Relaxed structures from a DFT study of Cu on Bi's site in Bi2Te3 (R-3m)

They can include metastable forms and reference structures, such as a clean host or a free molecule. Learned potentials proposed many of the starting structures, and made any amorphous part.

A periodic cell (Bi37CuTe57, charge -1, atomic moments summing to 0.7 μB), relaxed in r2SCAN+rVV10:
95
Lattice="-4.3949 10.1496 -10.4599 -15.3822 3.8061 0 -4.3949 12.687 10.4599" pbc="T T T"
Bi -17.592 12.688 -8.418
Bi -13.193 12.698 -8.412
Bi -8.803 12.7 -8.425
Te -4.407 7.608 -6.708
Te -15.39 11.416 -6.7
Te -10.993 11.418 -6.709
Te -6.604 11.43 -6.704
Te -17.592 15.234 -6.698
Te -13.188 15.237 -6.683
Te -8.789 15.254 -6.697
Te -10.98 6.35 -3.756
Te -13.177 10.15 -3.766
Te -17.591 10.16 -3.752
Te -4.401 10.156 -3.766
Te -15.371 13.954 -3.763
Te -6.593 13.962 -3.753
Te -17.587 17.77 -3.769
Te -13.152 17.785 -3.788
Te -8.781 17.79 -3.777
Te -6.586 6.36 -3.733
Te -8.782 10.161 -3.744
Te -10.928 13.939 -3.73
Bi -15.38 8.884 -2.06
Bi -10.997 16.522 -2.056
Bi -6.608 16.513 -2.052
Bi -17.584 20.316 -2.068
Bi -13.186 20.288 -2.076
Bi -8.796 20.321 -2.056
Bi -13.184 5.083 -2.045
Bi -8.786 5.089 -2.024
Bi -4.394 5.159 -1.97
Bi -10.98 8.892 -2.028
Bi -6.581 8.905 -2.015
Bi -17.574 12.709 -2.039
Bi -13.166 12.687 -2.028
Bi -8.75 12.681 -2.003
Bi -19.771 16.497 -2.03
Bi -15.419 16.478 -2.019
Te -17.555 15.248 -0.083
Te -15.386 3.826 0.011
Te -10.993 3.816 0.011
Te -6.598 3.825 0.008
Te -2.199 3.831 0.007
Te -13.189 7.62 0.001
Te -8.794 7.622 0.006
Te -15.381 11.417 -0.03
Te -10.982 11.423 -0.004
Te -13.175 15.234 -0.021
Te -8.795 15.222 0
Te -19.785 19.046 -0.021
Te -15.384 19.049 -0.028
Te -10.984 19.039 -0.003
Te -21.983 22.846 -0.001
Te -17.588 22.843 -0.002
Te -13.195 22.846 0.01
Te -4.406 7.857 0.132
Te -6.387 11.299 0.149
Cu -4.619 10.054 1.941
Bi -17.636 10.223 2.025
Bi -13.197 10.164 2.047
Bi -11.013 13.946 2.037
Bi -6.583 13.894 2.019
Bi -15.479 13.968 1.997
Bi -17.635 17.693 1.99
Bi -8.79 17.74 2.038
Bi -13.208 17.756 2.022
Bi -15.412 21.548 2.034
Bi -19.793 21.551 2.044
Bi -11.002 21.571 2.034
Bi -15.398 6.377 2.054
Bi -10.994 6.355 2.056
Bi -6.6 6.416 2.095
Bi -8.752 10.128 2.092
Te -17.936 12.903 3.422
Te -19.786 16.119 3.432
Te -6.514 8.946 3.668
Te -13.243 12.707 3.74
Te -15.411 16.49 3.728
Te -11.004 16.495 3.749
Te -17.608 20.254 3.741
Te -15.41 8.933 3.757
Te -10.999 8.894 3.772
Te -8.792 12.699 3.763
Te -6.588 16.465 3.757
Te -13.199 20.297 3.75
Te -15.412 11.45 6.68
Te -10.984 11.45 6.693
Te -6.583 11.457 6.692
Te -17.58 15.239 6.692
Te -13.183 15.239 6.71
Te -19.781 19.008 6.686
Te -8.791 15.305 6.758
Bi -15.391 13.973 8.416
Bi -6.595 13.978 8.435
Bi -10.986 13.99 8.451

A periodic cell (Bi19CuTe30, charge -1, atomic moments summing to 0.7 μB), relaxed in r2SCAN+rVV10:
50
Lattice="-10.9873 3.8061 0 -2.1975 6.3435 -10.4599 -2.1975 -8.8809 -10.4599" pbc="T T T"
Bi -13.18 -0.022 -18.897
Bi -8.733 0.037 -18.921
Te -10.984 -1.283 -17.162
Te -6.594 -1.3 -17.161
Te -13.179 2.518 -17.193
Te -13.177 -2.488 -14.3
Te -8.776 -2.49 -14.295
Te -4.373 -2.484 -14.311
Te -10.976 1.313 -14.264
Te -6.576 1.314 -14.311
Te -13.145 5.105 -14.263
Bi -10.993 -3.778 -12.554
Bi -13.147 0.025 -12.574
Bi -6.607 3.843 -12.561
Bi -13.224 7.627 -12.561
Bi -6.573 -3.776 -12.537
Bi -8.717 -0.009 -12.498
Bi -4.389 0.01 -12.547
Bi -11.058 3.772 -12.438
Te -8.788 -5.059 -10.498
Te -4.4 -4.989 -10.479
Te -10.991 -1.256 -10.509
Te -6.556 -1.263 -10.522
Te -2.238 -1.265 -10.487
Te -8.782 2.536 -10.463
Te -4.402 2.533 -10.483
Te -10.999 6.347 -10.477
Te -6.608 6.34 -10.496
Bi -8.704 -2.546 -8.464
Bi -2.187 -6.33 -8.444
Bi -11.054 1.24 -8.437
Bi -6.579 1.196 -8.4
Bi -2.262 1.163 -8.414
Bi -4.389 5.046 -8.436
Bi -8.807 5.058 -8.428
Cu -4.365 -2.6 -7.173
Te -6.551 -3.812 -6.756
Te -2.238 -3.852 -6.691
Te -4.437 -0.126 -6.663
Te -8.821 -0.049 -6.689
Te -11.023 3.74 -6.675
Te -6.606 3.748 -6.693
Te -2.214 3.755 -6.706
Te -6.606 -1.222 -3.806
Te -2.204 -1.195 -3.813
Te -8.791 2.579 -3.837
Te -4.373 2.585 -3.834
Bi -6.606 1.272 -2.088
Bi -2.205 1.426 -1.989
Te -0.008 0.01 -0.037

A periodic cell (Bi19CuTe30, charge -1, atomic moments summing to 0.7 μB), relaxed in r2SCAN+rVV10 with forces of up to 0.13 eV/Å left:
50
Lattice="-10.9873 3.8061 0 -2.1975 6.3435 -10.4599 -2.1975 -8.8809 -10.4599" pbc="T T T"
Bi -13.199 -0.054 -18.894
Bi -8.741 0.044 -18.871
Te -10.993 -1.318 -17.174
Te -13.192 2.483 -17.153
Te -6.612 -1.313 -17.133
Te -13.182 -2.511 -14.273
Te -8.76 -2.523 -14.262
Te -4.402 -2.489 -14.288
Te -11.055 1.307 -14.314
Te -6.621 1.342 -14.31
Te -13.241 5.163 -14.318
Bi -4.435 0.023 -12.563
Bi -10.992 -3.798 -12.528
Bi -6.564 -3.765 -12.461
Bi -13.198 0.016 -12.522
Bi -8.784 -0.001 -12.523
Bi -11.089 3.781 -12.548
Bi -6.689 3.846 -12.542
Bi -13.218 7.643 -12.531
Te -6.652 -1.23 -10.571
Te -13.196 2.573 -10.558
Te -8.794 -5.08 -10.482
Te -11.002 -1.275 -10.499
Te -4.444 2.55 -10.5
Te -8.846 2.555 -10.523
Te -11.011 6.355 -10.507
Te -6.61 6.357 -10.497
Te -4.394 -4.549 -10.064
Bi -11.081 1.245 -8.463
Bi -2.303 1.156 -8.467
Bi -2.2 -6.344 -8.41
Bi -8.746 -2.577 -8.414
Bi -6.604 1.173 -8.444
Bi -4.411 5.039 -8.431
Bi -8.81 5.056 -8.445
Cu -4.469 -2.856 -7.854
Te -4.451 -0.382 -6.96
Te -2.314 -3.803 -6.755
Te -6.595 -3.851 -6.697
Te -8.846 -0.044 -6.703
Te -6.627 3.73 -6.701
Te -2.246 3.72 -6.707
Te -11.052 3.757 -6.718
Te -6.614 -1.207 -3.853
Te -2.235 -1.15 -3.801
Te -8.796 2.579 -3.832
Te -4.384 2.588 -3.829
Bi -6.618 1.276 -2.085
Bi -2.229 1.313 -2.089
Te -0.025 0.004 -0.03

A periodic cell (Bi19CuTe30), relaxed in HSE06 with forces of up to 0.12 eV/Å left:
50
Lattice="-10.9873 3.8061 0 -2.1975 6.3435 -10.4599 -2.1975 -8.8809 -10.4599" pbc="T T T"
Bi -13.192 -0.021 -18.842
Bi -8.805 0.032 -18.783
Te -13.244 2.505 -17.154
Te -11.014 -1.326 -17.131
Te -6.591 -1.299 -17.126
Te -13.158 -2.508 -14.196
Te -8.742 -2.498 -14.232
Te -4.357 -2.49 -14.228
Te -10.952 1.3 -14.241
Te -6.58 1.345 -14.243
Te -13.189 5.148 -14.182
Bi -8.826 0.063 -12.608
Bi -10.968 -3.793 -12.482
Bi -6.566 -3.77 -12.497
Bi -13.148 0.015 -12.49
Bi -4.387 0.027 -12.488
Bi -11.005 3.854 -12.465
Bi -6.625 3.868 -12.497
Bi -13.171 7.649 -12.459
Te -13.106 2.614 -10.563
Te -10.951 -1.271 -10.472
Te -8.779 2.544 -10.471
Te -4.416 2.542 -10.451
Te -10.972 6.352 -10.46
Te -6.583 6.357 -10.45
Te -2.201 -8.856 -10.442
Te -8.779 -5.077 -10.437
Te -4.401 -4.775 -10.253
Te -6.297 -1.453 -10.195
Cu -4.599 -2.663 -8.565
Bi -2.235 -6.327 -8.451
Bi -2.227 1.187 -8.472
Bi -11.059 1.283 -8.481
Bi -6.642 1.189 -8.419
Bi -8.775 5.047 -8.385
Bi -4.405 5.042 -8.366
Bi -8.766 -2.602 -8.337
Te -2.628 -3.586 -7.096
Te -4.436 -0.476 -7.047
Te -6.569 -3.844 -6.714
Te -8.875 -0.044 -6.688
Te -6.604 3.729 -6.658
Te -2.229 3.705 -6.694
Te -11.023 3.758 -6.713
Te -6.551 -1.177 -3.788
Te -4.344 2.597 -3.763
Te -2.16 -1.197 -3.729
Te -8.767 2.576 -3.747
Bi -2.189 1.263 -2.052
Bi -6.566 1.288 -2.041

A periodic cell (Bi19CuTe30, charge -1, net moment 1 μB), relaxed in HSE06:
50
Lattice="-10.9873 3.8061 0 -2.1975 6.3435 -10.4599 -2.1975 -8.8809 -10.4599" pbc="T T T"
Bi -13.195 -0.018 -18.851
Bi -8.783 0.045 -18.827
Te -11.002 -1.314 -17.153
Te -13.225 2.511 -17.163
Te -6.596 -1.29 -17.139
Te -13.162 -2.503 -14.203
Te -8.746 -2.493 -14.216
Te -4.358 -2.49 -14.229
Te -10.932 1.288 -14.197
Te -6.578 1.33 -14.232
Te -13.184 5.137 -14.192
Bi -10.972 -3.792 -12.491
Bi -6.562 -3.773 -12.485
Bi -13.154 0.009 -12.485
Bi -8.773 0.034 -12.533
Bi -4.397 0.018 -12.491
Bi -6.628 3.861 -12.496
Bi -13.188 7.65 -12.478
Bi -11.022 3.828 -12.446
Te -2.2 -8.871 -10.453
Te -8.783 -5.075 -10.454
Te -10.967 -1.272 -10.476
Te -4.412 2.541 -10.453
Te -13.136 2.593 -10.531
Te -8.785 2.554 -10.474
Te -6.589 6.347 -10.458
Te -10.971 6.358 -10.464
Te -4.402 -4.829 -10.31
Te -6.381 -1.405 -10.3
Cu -4.605 -2.652 -8.504
Bi -2.23 -6.303 -8.437
Bi -8.748 -2.59 -8.372
Bi -6.616 1.172 -8.417
Bi -2.252 1.179 -8.449
Bi -11.073 1.264 -8.449
Bi -8.79 5.048 -8.397
Bi -4.402 5.048 -8.382
Te -2.54 -3.645 -7.03
Te -4.429 -0.386 -6.997
Te -6.543 -3.823 -6.767
Te -8.855 -0.054 -6.691
Te -6.606 3.735 -6.678
Te -2.229 3.724 -6.696
Te -11.03 3.754 -6.705
Te -6.565 -1.202 -3.778
Te -8.769 2.578 -3.761
Te -4.347 2.59 -3.762
Te -2.17 -1.177 -3.72
Bi -6.581 1.274 -2.052
Bi -2.195 1.313 -2.021

A periodic cell (Bi19CuTe30, charge -2), relaxed in HSE06 with forces of up to 0.11 eV/Å left:
50
Lattice="-10.9873 3.8061 0 -2.1975 6.3435 -10.4599 -2.1975 -8.8809 -10.4599" pbc="T T T"
Bi -13.193 -0.016 -18.908
Bi -8.756 0.05 -18.915
Te -11 -1.296 -17.2
Te -6.613 -1.299 -17.19
Te -13.199 2.523 -17.23
Te -13.17 -2.484 -14.257
Te -8.77 -2.483 -14.26
Te -4.371 -2.48 -14.268
Te -6.567 1.313 -14.274
Te -10.995 1.309 -14.216
Te -13.146 5.108 -14.221
Bi -6.595 3.851 -12.555
Bi -10.984 -3.776 -12.545
Bi -6.566 -3.772 -12.519
Bi -13.155 0.03 -12.542
Bi -8.72 0.001 -12.489
Bi -4.387 0.014 -12.52
Bi -13.217 7.643 -12.548
Bi -11.041 3.784 -12.437
Te -8.79 -5.061 -10.502
Te -4.418 -5.026 -10.5
Te -10.99 -1.261 -10.512
Te -6.582 -1.258 -10.534
Te -8.778 2.535 -10.466
Te -4.399 2.533 -10.484
Te -13.183 2.563 -10.506
Te -6.602 6.335 -10.499
Te -10.984 6.354 -10.481
Bi -8.712 -2.564 -8.458
Bi -2.212 -6.298 -8.44
Bi -11.056 1.227 -8.433
Bi -6.565 1.174 -8.408
Bi -2.262 1.16 -8.425
Bi -8.808 5.047 -8.449
Bi -4.396 5.051 -8.445
Cu -4.394 -2.6 -7.183
Te -6.583 -3.841 -6.772
Te -2.232 -3.853 -6.73
Te -8.814 -0.059 -6.72
Te -4.412 -0.099 -6.702
Te -11.023 3.738 -6.712
Te -6.608 3.745 -6.73
Te -2.219 3.76 -6.736
Te -6.576 -1.215 -3.793
Te -2.191 -1.212 -3.795
Te -8.777 2.582 -3.807
Te -4.368 2.599 -3.794
Bi -6.595 1.264 -2.09
Bi -2.202 1.408 -1.995
Te -10.992 3.81 -0.042

A periodic cell (Bi19CuTe30, charge -1, net moment 1 μB), relaxed in HSE06:
50
Lattice="-10.9873 3.8061 0 -2.1975 6.3435 -10.4599 -2.1975 -8.8809 -10.4599" pbc="T T T"
Bi -13.174 -0.026 -18.894
Bi -8.729 0.039 -18.913
Te -10.986 -1.29 -17.182
Te -6.588 -1.291 -17.174
Te -13.172 2.514 -17.207
Te -13.185 -2.494 -14.264
Te -8.782 -2.491 -14.255
Te -4.386 -2.485 -14.274
Te -6.586 1.309 -14.278
Te -10.995 1.308 -14.222
Te -13.158 5.104 -14.223
Te -8.801 5.126 -14.238
Bi -13.149 0.02 -12.568
Bi -6.615 3.848 -12.555
Bi -13.238 7.634 -12.553
Bi -10.997 -3.781 -12.54
Bi -6.582 -3.785 -12.525
Bi -8.714 -0.011 -12.477
Bi -4.402 0.01 -12.539
Bi -11.069 3.769 -12.422
Te -8.787 -5.056 -10.491
Te -4.406 -5.027 -10.483
Te -10.995 -1.254 -10.505
Te -2.221 -1.251 -10.489
Te -6.585 -1.247 -10.523
Te -8.786 2.541 -10.467
Te -4.401 2.536 -10.477
Te -10.99 6.349 -10.48
Te -6.607 6.334 -10.498
Bi -8.69 -2.554 -8.45
Bi -2.172 -6.328 -8.427
Bi -11.048 1.234 -8.429
Bi -6.564 1.197 -8.388
Bi -2.259 1.172 -8.407
Bi -4.381 5.05 -8.436
Bi -8.803 5.057 -8.431
Cu -4.358 -2.585 -7.201
Te -6.563 -3.839 -6.769
Te -2.206 -3.86 -6.706
Te -4.41 -0.073 -6.68
Te -8.802 -0.047 -6.702
Te -11.017 3.742 -6.698
Te -6.599 3.758 -6.712
Te -2.208 3.773 -6.722
Te -2.211 -1.212 -3.796
Te -8.794 2.576 -3.801
Te -4.382 2.591 -3.789
Bi -6.611 1.263 -2.073
Bi -2.214 1.427 -1.97
Te -0.007 0.007 -0.03

A periodic cell (Bi19CuTe30, charge -4), relaxed in HSE06:
50
Lattice="-10.9873 3.8061 0 -2.1975 6.3435 -10.4599 -2.1975 -8.8809 -10.4599" pbc="T T T"
Bi -13.239 -0.017 -18.958
Bi -8.77 0.088 -18.911
Te -10.987 -1.315 -17.259
Te -6.616 -1.291 -17.185
Te -13.241 2.526 -17.222
Te -8.853 2.474 -17.157
Te -12.979 -2.788 -14.688
Te -8.749 -2.497 -14.261
Te -6.6 1.294 -14.253
Te -4.425 -2.53 -14.183
Te -13.169 5.066 -14.206
Te -11.177 1.224 -14.133
Bi -11.009 -3.819 -12.682
Bi -4.08 -6.992 -12.607
Bi -6.526 3.884 -12.593
Bi -13.236 7.663 -12.595
Bi -6.621 -3.742 -12.467
Bi -8.869 0.05 -12.494
Bi -4.438 0.003 -12.524
Bi -11.078 3.661 -12.476
Bi -2.656 -4.141 -12.271
Te -11.05 -1.355 -10.56
Te -6.684 -1.209 -10.559
Te -8.789 -5.097 -10.5
Te -8.778 2.508 -10.505
Te -4.362 2.54 -10.488
Te -13.18 2.575 -10.47
Te -10.922 6.357 -10.481
Te -6.483 6.374 -10.529
Te -4.474 -4.246 -9.853
Bi -2.207 1.078 -8.504
Bi -11.057 1.211 -8.478
Bi -8.72 5.105 -8.547
Bi -4.334 5.066 -8.453
Bi -2.253 -6.201 -8.396
Bi -8.764 -2.598 -8.428
Bi -6.536 1.171 -8.424
Cu -4.403 -2.749 -7.592
Te -4.378 -0.238 -6.84
Te -10.963 3.673 -6.792
Te -6.556 3.743 -6.755
Te -8.789 -0.075 -6.739
Te -2.18 3.782 -6.717
Te -2.181 -3.828 -6.63
Te -2.158 -1.278 -3.846
Te -6.542 -1.232 -3.796
Te -8.701 2.493 -3.825
Te -4.287 2.665 -3.803
Bi -6.507 1.222 -2.076
Te -10.979 3.826 -0.073

A periodic cell (Bi19CuTe30, net moment 2 μB), relaxed in HSE06 with forces of up to 0.13 eV/Å left:
50
Lattice="-10.9873 3.8061 0 -2.1975 6.3435 -10.4599 -2.1975 -8.8809 -10.4599" pbc="T T T"
Bi -13.175 -0.011 -18.887
Bi -8.706 0.044 -18.945
Te -6.598 -1.281 -17.187
Te -10.96 -1.242 -17.187
Te -13.157 2.515 -17.189
Te -13.193 -2.465 -14.253
Te -8.785 -2.502 -14.257
Te -4.38 -2.487 -14.266
Te -11.005 1.312 -14.224
Te -6.552 1.285 -14.224
Te -13.185 5.098 -14.238
Te -8.857 5.063 -14.173
Bi -13.168 0.015 -12.557
Bi -10.996 -3.779 -12.528
Bi -6.579 -3.787 -12.536
Bi -8.738 -0.033 -12.479
Bi -4.406 -0.005 -12.487
Bi -11.013 3.808 -12.52
Bi -6.598 3.808 -12.502
Bi -13.237 7.633 -12.548
Te -6.62 -1.264 -10.557
Te -8.797 -5.061 -10.504
Te -4.393 -5.112 -10.544
Te -10.99 -1.257 -10.492
Te -4.409 2.525 -10.459
Te -6.621 6.343 -10.47
Te -8.817 2.549 -10.445
Te -11.034 6.318 -10.441
Te -2.601 -1.48 -10.061
Bi -2.145 -6.331 -8.417
Bi -8.665 -2.508 -8.43
Bi -11.047 1.249 -8.391
Bi -6.586 1.239 -8.393
Bi -2.235 1.206 -8.362
Bi -8.81 5.066 -8.413
Bi -4.379 5.072 -8.424
Cu -4.08 -2.408 -7.974
Te -6.223 -3.621 -7.03
Te -2.246 -3.844 -6.732
Te -8.798 -0.053 -6.684
Te -4.451 -0.132 -6.718
Te -11.018 3.751 -6.663
Te -6.605 3.752 -6.709
Te -2.212 3.812 -6.688
Te -2.227 -1.28 -3.822
Te -4.422 2.528 -3.815
Te -8.806 2.575 -3.786
Bi -6.623 1.31 -2.028
Bi -2.225 1.357 -2.029
Te -0.017 0.003 -0.028

A periodic cell (Bi19CuTe30), relaxed in DD-RSH-CAM with forces of up to 0.14 eV/Å left:
50
Lattice="-10.9873 3.8061 0 -2.1975 6.3435 -10.4599 -2.1975 -8.8809 -10.4599" pbc="T T T"
Bi -13.193 -0.021 -18.832
Bi -8.802 0.033 -18.774
Te -11.014 -1.329 -17.105
Te -6.592 -1.304 -17.093
Te -13.246 2.504 -17.13
Te -8.739 -2.495 -14.262
Te -4.355 -2.488 -14.261
Te -10.951 1.302 -14.266
Te -6.578 1.353 -14.282
Te -13.155 -2.51 -14.229
Te -13.19 5.147 -14.206
Bi -8.817 0.063 -12.618
Bi -10.967 -3.794 -12.493
Bi -6.564 -3.771 -12.508
Bi -13.148 0.01 -12.503
Bi -4.392 0.026 -12.499
Bi -10.998 3.854 -12.479
Bi -6.622 3.867 -12.508
Bi -13.172 7.649 -12.47
Te -13.106 2.613 -10.564
Te -10.946 -1.271 -10.472
Te -8.777 2.543 -10.469
Te -4.416 2.542 -10.451
Te -10.974 6.353 -10.458
Te -2.202 -8.856 -10.442
Te -8.778 -5.076 -10.437
Te -6.582 6.361 -10.448
Te -4.403 -4.799 -10.269
Te -6.313 -1.444 -10.208
Cu -4.603 -2.662 -8.562
Bi -2.235 1.187 -8.454
Bi -11.059 1.281 -8.464
Bi -2.237 -6.322 -8.44
Bi -6.64 1.187 -8.406
Bi -8.776 5.047 -8.373
Bi -4.406 5.042 -8.354
Bi -8.763 -2.598 -8.329
Te -2.625 -3.586 -7.062
Te -4.44 -0.472 -7.003
Te -6.575 -3.851 -6.677
Te -8.874 -0.048 -6.656
Te -2.231 3.702 -6.664
Te -11.026 3.756 -6.682
Te -6.605 3.725 -6.625
Te -6.551 -1.171 -3.817
Te -2.159 -1.196 -3.756
Te -8.764 2.579 -3.777
Te -4.343 2.598 -3.797
Bi -6.565 1.292 -2.051
Bi -2.186 1.274 -2.057

A periodic cell (Bi19CuTe30, net moment 2 μB), relaxed in DD-RSH-CAM with forces of up to 0.11 eV/Å left:
50
Lattice="-10.9873 3.8061 0 -2.1975 6.3435 -10.4599 -2.1975 -8.8809 -10.4599" pbc="T T T"
Bi -13.178 -0.02 -18.834
Bi -8.756 0.032 -18.819
Te -10.977 -1.322 -17.122
Te -6.582 -1.295 -17.107
Te -13.215 2.503 -17.127
Te -4.375 -2.493 -14.265
Te -6.589 1.329 -14.285
Te -13.173 -2.52 -14.243
Te -8.753 -2.503 -14.249
Te -10.947 1.28 -14.247
Te -13.189 5.12 -14.247
Bi -8.786 0.03 -12.577
Bi -10.987 -3.799 -12.501
Bi -6.563 -3.779 -12.495
Bi -13.162 -0.003 -12.517
Bi -4.4 0.016 -12.52
Bi -11.021 3.84 -12.469
Bi -6.645 3.853 -12.502
Bi -13.202 7.632 -12.495
Te -10.969 -1.277 -10.479
Te -8.786 2.55 -10.476
Te -4.423 2.541 -10.453
Te -13.146 2.597 -10.534
Te -10.982 6.349 -10.483
Te -6.592 6.34 -10.461
Te -2.204 6.336 -10.465
Te -8.782 -5.074 -10.443
Te -4.398 -4.821 -10.307
Te -6.39 -1.387 -10.29
Cu -4.526 -2.584 -8.527
Bi -2.214 -6.315 -8.436
Bi -8.743 -2.577 -8.359
Bi -6.608 1.182 -8.383
Bi -2.256 1.187 -8.422
Bi -11.066 1.261 -8.434
Bi -8.784 5.032 -8.382
Bi -4.391 5.03 -8.358
Te -2.485 -3.679 -6.964
Te -4.422 -0.295 -6.89
Te -6.559 -3.832 -6.708
Te -11.031 3.748 -6.668
Te -2.208 3.73 -6.658
Te -8.853 -0.052 -6.645
Te -6.605 3.749 -6.63
Te -6.568 -1.189 -3.812
Te -2.204 -1.174 -3.766
Te -8.786 2.567 -3.796
Te -4.368 2.6 -3.794
Bi -2.209 1.301 -2.051
Bi -6.595 1.302 -2.049

A periodic cell (Bi19CuTe30, charge -1, net moment 1 μB), relaxed in DD-RSH-CAM:
50
Lattice="-10.9873 3.8061 0 -2.1975 6.3435 -10.4599 -2.1975 -8.8809 -10.4599" pbc="T T T"
Bi -13.197 -0.015 -18.841
Bi -8.786 0.031 -18.829
Te -11.004 -1.317 -17.124
Te -6.604 -1.3 -17.111
Te -13.225 2.506 -17.128
Te -8.75 -2.492 -14.254
Te -4.36 -2.485 -14.262
Te -6.578 1.336 -14.274
Te -13.16 -2.506 -14.242
Te -10.945 1.287 -14.231
Te -13.183 5.133 -14.235
Bi -10.974 -3.792 -12.501
Bi -6.567 -3.775 -12.497
Bi -13.16 0.004 -12.499
Bi -8.782 0.036 -12.549
Bi -4.399 0.022 -12.506
Bi -11.007 3.842 -12.463
Bi -6.628 3.854 -12.506
Bi -13.187 7.645 -12.489
Te -2.201 -8.875 -10.456
Te -8.788 -5.075 -10.454
Te -10.974 -1.27 -10.477
Te -4.415 2.54 -10.454
Te -13.137 2.595 -10.529
Te -8.783 2.551 -10.472
Te -6.59 6.341 -10.462
Te -10.97 6.359 -10.464
Te -4.407 -4.849 -10.321
Te -6.417 -1.387 -10.323
Cu -4.554 -2.625 -8.479
Bi -2.23 -6.299 -8.418
Bi -8.759 -2.584 -8.374
Bi -6.605 1.172 -8.398
Bi -2.256 1.187 -8.436
Bi -11.07 1.254 -8.429
Bi -8.79 5.043 -8.389
Bi -4.405 5.044 -8.376
Te -2.47 -3.687 -6.928
Te -4.419 -0.324 -6.905
Te -6.567 -3.838 -6.73
Te -8.851 -0.058 -6.658
Te -2.23 3.73 -6.665
Te -11.032 3.751 -6.674
Te -6.61 3.736 -6.645
Te -6.558 -1.196 -3.816
Te -2.177 -1.179 -3.769
Te -8.769 2.582 -3.795
Te -4.35 2.591 -3.8
Bi -6.58 1.28 -2.063
Bi -2.194 1.298 -2.046

A periodic cell (Bi19CuTe30, charge -2), relaxed in DD-RSH-CAM:
50
Lattice="-10.9873 3.8061 0 -2.1975 6.3435 -10.4599 -2.1975 -8.8809 -10.4599" pbc="T T T"
Bi -13.192 -0.02 -18.9
Bi -8.76 0.043 -18.909
Te -11 -1.304 -17.171
Te -6.616 -1.296 -17.155
Te -13.205 2.511 -17.206
Te -13.169 -2.486 -14.29
Te -8.767 -2.481 -14.285
Te -4.372 -2.479 -14.299
Te -6.568 1.314 -14.305
Te -10.996 1.308 -14.235
Te -13.136 5.106 -14.234
Bi -10.985 -3.78 -12.555
Bi -13.155 0.026 -12.557
Bi -6.596 3.852 -12.568
Bi -13.219 7.646 -12.561
Bi -6.566 -3.777 -12.529
Bi -8.718 0.001 -12.494
Bi -4.389 0.012 -12.535
Bi -11.04 3.781 -12.437
Te -8.792 -5.061 -10.502
Te -4.418 -5.019 -10.492
Te -10.991 -1.26 -10.516
Te -6.578 -1.258 -10.529
Te -8.776 2.537 -10.472
Te -4.399 2.535 -10.486
Te -13.19 2.559 -10.501
Te -6.603 6.33 -10.505
Te -10.983 6.355 -10.487
Bi -2.207 -6.304 -8.432
Bi -8.717 -2.566 -8.448
Bi -11.047 1.226 -8.424
Bi -6.565 1.185 -8.397
Bi -2.26 1.175 -8.418
Bi -8.813 5.047 -8.441
Bi -4.397 5.057 -8.437
Cu -4.393 -2.593 -7.213
Te -6.619 -3.87 -6.733
Te -2.194 -3.879 -6.691
Te -8.807 -0.064 -6.686
Te -4.41 -0.051 -6.661
Te -11.029 3.735 -6.68
Te -6.613 3.752 -6.7
Te -2.22 3.767 -6.707
Te -6.582 -1.212 -3.816
Te -2.193 -1.207 -3.833
Te -8.777 2.584 -3.84
Te -4.364 2.602 -3.824
Bi -6.594 1.266 -2.099
Bi -2.2 1.407 -2.001
Te -10.99 3.805 -0.045

A periodic cell (Bi19CuTe30, charge -1, net moment 1 μB), relaxed in DD-RSH-CAM:
50
Lattice="-10.9873 3.8061 0 -2.1975 6.3435 -10.4599 -2.1975 -8.8809 -10.4599" pbc="T T T"
Bi -13.176 -0.025 -18.885
Bi -8.735 0.037 -18.903
Te -10.987 -1.295 -17.157
Te -13.174 2.508 -17.18
Te -6.591 -1.294 -17.141
Te -13.185 -2.493 -14.293
Te -8.78 -2.487 -14.282
Te -4.381 -2.485 -14.304
Te -6.585 1.311 -14.308
Te -10.992 1.309 -14.249
Te -13.152 5.108 -14.248
Bi -10.998 -3.782 -12.552
Bi -13.152 0.02 -12.575
Bi -6.617 3.846 -12.565
Bi -13.235 7.638 -12.563
Bi -6.579 -3.784 -12.534
Bi -8.719 -0.009 -12.489
Bi -4.401 0.01 -12.547
Bi -11.064 3.774 -12.434
Te -8.787 -5.057 -10.493
Te -4.402 -5.016 -10.481
Te -10.991 -1.257 -10.509
Te -2.227 -1.256 -10.488
Te -6.582 -1.247 -10.524
Te -8.787 2.542 -10.467
Te -4.401 2.536 -10.479
Te -10.992 6.349 -10.482
Te -6.606 6.331 -10.501
Bi -2.175 -6.326 -8.416
Bi -8.694 -2.557 -8.44
Bi -11.043 1.23 -8.419
Bi -6.561 1.2 -8.381
Bi -2.257 1.179 -8.397
Bi -8.805 5.053 -8.423
Bi -4.384 5.054 -8.428
Cu -4.364 -2.583 -7.194
Te -6.594 -3.865 -6.731
Te -2.179 -3.878 -6.671
Te -8.797 -0.053 -6.674
Te -11.019 3.737 -6.669
Te -6.603 3.758 -6.687
Te -2.209 3.773 -6.694
Te -4.407 -0.041 -6.646
Te -6.608 -1.218 -3.804
Te -2.214 -1.203 -3.825
Te -8.791 2.579 -3.833
Te -4.379 2.595 -3.815
Bi -6.609 1.266 -2.085
Bi -2.213 1.42 -1.984
Te -10.993 3.812 -0.032
